Simulation summary

1. CaS₂ (calcium disulfide) (space group Immm): OFR2 volume per atom 22.7 A^3/atom
2. MnCoSe₂ (space group P-4m2): r2SCAN+rVV10 (remark: doubtful: it relaxed to a cell whose proportions differ from the given one's by over 8%) volume per atom 22.2 A^3/atom
3. Zr2TaRh (space group Cmmm): r2SCAN volume per atom 18.9 A^3/atom
4. IrPtRu₂Ni₄Si₄ (space group I4mm): HSE06 (remark: doubtful: the cells may be in different spin or electronic states, so their differences needn't come from the stated change) volume per atom 12.2 A^3/atom
5. MoAl₄ (space group I4/m): LDA volume per atom 14.8 A^3/atom
6. MgZnY4O8 (space group F-43m): LDA volume per atom 13.7 A^3/atom
7. CsRbSbF₅ (space group Amm2), biaxially strained by -0.8% in the (100) plane: optB88-vdW volume per atom 20.2 A^3/atom
8. Rb₂KPdCl₅F (space group Cm): SevenNet-l3i5 (machine-learned potential) volume per atom 28.6 A^3/atom
9. β-SrHN: PET-MAD-S 1.6 (machine-learned potential) volume per atom 13.8 A^3/atom
10. wurtzite CdSe (space group P63mc): PBEsol volume per atom 28.1 A^3/atom; vs experiment: volume = 28.05 Å³/atom (diffraction)
11. TaMoCN (space group R3m): PET-OMAD-S (machine-learned potential) volume per atom 10.5 A^3/atom
12. Li2SrTe2 (space group P-3m1): PET-OMat-S (machine-learned potential) volume per atom 29.1 A^3/atom
13. NiAs-type scandium monotelluride, biaxially strained by +1% in the (11-20) plane: HISS volume per atom 25.7 A^3/atom
14. AuAg₅ (space group P4/mmm): LDA volume per atom 16.2 A^3/atom
15. TiWCAs (space group P-6m2): r2SCAN volume per atom 13.2 A^3/atom
16. Ga₂AlPAs₂ (space group P3m1): SevenNet-l3i5 (machine-learned potential) volume per atom 22.6 A^3/atom
17. KAlGeO₄ (space group I-4): PBEsol volume per atom 16.1 A^3/atom
18. TaRuCoAl (space group P4mm): LDA volume per atom 13.4 A^3/atom
19. Bi2GeTe4 (space group C2/m): PBEsol volume per atom 32.8 A^3/atom; vs experiment: Bi2GeTe4 (R-3m): volume = 29.61 Å³/atom (diffraction)
20. Ta₂Ti₃VC₃ (space group P3m1): r2SCAN+D3(BJ) volume per atom 12.8 A^3/atom
21. GeClI (space group Pnma): r2SCAN+rVV10 volume per atom 30.2 A^3/atom
22. ZrMnCo₃Cu (space group R3m): PBEsol volume per atom 12.4 A^3/atom
23. Cu₂NiIn (space group P4/mmm): HSE06 volume per atom 13.7 A^3/atom
24. MgTiCuZn (space group F-43m), biaxially strained by +1% in the (110) plane: PBEsol volume per atom 15.0 A^3/atom